Computed values

| crystal | symmetry | system | measured | functional | result |
|---|---|---|---|---|---|
| fluorite-type barium fluoride | - | -0.8% strain applied along the [111] axis | unstrained BaF2 (Fm-3m): smallest direct gap = 11.0 eV (far-UV reflectance) | PBE+D3 | computed Eg^dir 6.810 eV |
| MgSnO3 (magnesium metastannate) | R32, rhombohedral | - | - | HSEsol | computed Eg^dir 3.971 eV |
| CoAg2Cu | R3m, rhombohedral | -3% strain applied along the [0001] axis | - | PBEsol | mean density of states in a window of roughly ±0.2 eV centred on EF 0.801 states/eV per atom; ⟨vF⟩ 3.837 10⁵ m/s; spin polarization P close to the Fermi level -62.81 %; highest spin moment of any atom 1.812 Bohr magnetons |
| InGaO3 | R-3 | +0.8% biaxial strain in the (0001) plane | - | PBEsol | mh* (harmonic average over directions) 2.250 m_0; E(ε) − E(0) 1.524 meV/atom; average in-plane stress (tensile positive) 2.949 GPa |